Tl4PbTe3 (space group I4/mcm), (001) plane strained biaxially by +2.25% | DFT-PBEsol | volume 31.8 Å³ per atom [expt.: unstrained Tl4PbTe3 (I4/mcm): volume = 31.96 Å³/atom (diffraction)]
MgSnO3 (space group C2/m) | DFT-PBEsol | volume 11.8 Å³ per atom
Fe5Co3 (space group Im-3m), +3% biaxial strain in the (111) plane, other dimensions held | DFT-PBEsol | mean distance to the nearest neighbour 2.427 Å | shortest distance from Fe to its first shell of neighbours 2.427 Å | longest distance from Fe to its first shell of neighbours 2.491 Å
SrPbAsBr (space group Pmm2), keeping the SrPbAsI lattice | PBE0@PBE | computed band gap 1.42 eV
antiperovskite Sc3AlC | DFT-PBE (remark: doubtful) | density of states within about 0.2 eV of the Fermi level 0.198 states/eV per atom
3C-SiC (space group F-43m) | non-SCC DFTB (tight binding) | energy relative to the R3m structure -7.15 meV/atom
silver monochloride (space group Pm-3m) | DFT (LDA) | computed band gap 0.36 eV [expt.: AgCl (Fm-3m): band gap = 3.2 eV (indirect)]
TiTaMo6 (space group P4/mmm) | DFT-PBE | lattice constant a 4.493 Å | lattice constant c 6.356 Å | density 10.41 g/cm³ | mean distance to the nearest neighbour 2.749 Å | shortest distance from Ta to its first shell of neighbours 2.758 Å | longest distance from Ta to its first shell of neighbours 2.758 Å
In2Ga3AlN6 (space group Cm), (100) plane strained biaxially by -1.5% | DFT-PBEsol | volume 12.3 Å³ per atom
InGa4AlP6 (space group P3m1) | DFT (LDA) | volume 20.6 Å³ per atom
TiAlO3 (space group R-3) | DFT-PBEsol | density 4.298 g/cm³ | mean distance to the nearest neighbour 1.889 Å | lattice constant a 4.890 Å | lattice constant c 13.75 Å | shortest distance from Al to another atom 1.860 Å
HfNb2MoN4 (space group Cm), +0.75% uniaxial strain along [001] | DFT-PBE | density of states within about 0.2 eV of the Fermi level 0.328 states/eV per atom | energy relative to the unstrained cell 0.782 meV/atom | uniaxial stress, positive in tension 3.245 GPa
GeSb2SeTe3, freestanding sheet, uniaxial strain of +1% parallel to the shortest primitive vector | DFT-PBE (remark: doubtful) | ionization potential 5.79 eV
Os2FeSn (space group Fm-3m) | DFT-r2SCAN (remark: doubtful: it includes the strain energy of another functional's geometry) | formation energy 0.30 eV per atom
SrIn2P2 (space group P6_3/mmc), -1.5% uniaxial deformation along [0001] | MACE-MPA-0 (machine-learned potential) | volume 26.7 Å³ per atom [expt.: unstrained SrIn2P2 (P63/mmc): volume = 25.86 Å³/atom (90 K, diffraction)]
AuSn8Sb (space group C222), (010) biaxial strain, ε_∥ = +1.5%, ε_⊥ = 0 | DFT-PBEsol | mean distance to the nearest neighbour 2.920 Å
La2FeTiS6 (space group Fm-3m) | DFT-r2SCAN | computed band gap 0.24 eV
WMoN2 (space group Pmm2), -1% uniaxial deformation along [001] | DFT-PBE | volume 10.2 Å³ per atom
KMgYN2 (space group P-4m2), P = 3 GPa | DFT-PBEsol | volume 19.7 Å³ per atom
Sr2HfZrO6 (space group P4/mcc) | DFT-PBEsol | mean electron effective mass 0.67 electron masses
LiPt7 (space group Fm-3m) | PET-OMAD-S (machine-learned potential) | longitudinal speed of sound in a polycrystal 4.181 km/s | transverse speed of sound in a polycrystal 2.085 km/s | elastic Debye temperature 285.3 K
Ru11Mo (space group Pmm2), [100] axis strained by +3%, remaining dimensions unchanged | DFT-PBE | mean distance to the nearest neighbour 2.670 Å | shortest distance from Ru to its first shell of neighbours 2.657 Å | longest distance from Ru to its first shell of neighbours 2.812 Å
WMoS4 (space group C2/m), P = 6 GPa | HSEsol | computed smallest direct gap 1.983 eV [expt.: WMoS4 (alloy, P63/mmc) at ambient pressure: smallest direct gap = 1.92 eV (80 K, reflectance)]
Mn6GaAl (space group Cmmm), (001) plane strained biaxially by +0.8% | DFT-PBEsol | volume 12.1 Å³ per atom